First-principles data

- PtGa in P213, neutral Pt-on-Ga antisite, 32-atom cell, Ga-rich: PET-OMat-S (machine-learned potential) energy of formation 2.53 eV
- CuAl2-type chromium diantimonide, neutral Sb vacancy, 24-atom cell: r²SCAN N(E) within ~0.4 eV of E<sub>F</sub> 0.547 states/eV per atom, spin polarization around the Fermi energy 17.95 %, total magnetic moment per cell 24.86 μB, largest local magnetic moment (spin contribution) 3.418 μB
- L12 Fe3Pt in Pm-3m: optB86b-vdW N(E) within ~0.4 eV of E<sub>F</sub> 1.282 states/eV per atom, spin polarization around the Fermi energy -27.18 %, largest local magnetic moment (spin contribution) 2.572 μB; vs experiment: ordered moment = 2.7 μB (for Fe)
- rhombohedral SrMgSe<sub>2</sub> in R-3m, rhombohedral, under -1.5% of biaxial strain in the (0001) plane ({111} on the underlying cubic axes): PBEsol a 4.063 angstrom, lattice constant c 20.39 angstrom